{"compound": "YNiSi₃", "space_group": "#65", "method": "MS2", "lattice constant a [Å]": 3.905, "lattice constant b [Å]": 20.887, "lattice constant c [Å]": 3.940, "experiment": "a = 3.93, b = 21.021, c = 3.96 Å (single crystal, single-crystal X-ray diffraction, on the paper's own axes)"}
{"compound": "GdRh₂", "space_group": "#227", "method": "r2SCAN+rVV10", "lattice constant a [Å]": 7.492, "experiment": "a = 7.514 Å (MgCu2 type, Gd-rich sample)"}